Calculated properties

[LDA] Pb2SSe in Pmm2, #25 (remark: without LO-TO splitting): ω_max(Γ) = 104 cm^-1
[MACE-MPA-0 (machine-learned potential)] InLaO4Sr in I4mm, #107 (remark: without LO-TO splitting): ω_max(Γ) = 666 cm^-1
[PBE+D3(BJ)] Al2NP in P-6m2 (remark: without LO-TO splitting): ω_max(Γ) = 742 cm^-1
[PBE+D2] cubic strontium titanate in Pm-3m, #221 (remark: without LO-TO splitting): ω_max(Γ) = 531 cm^-1; vs experimental value: highest zone-centre phonon = 544 cm⁻¹ (cubic perovskite, single crystal, 300 K, infrared ellipsometry)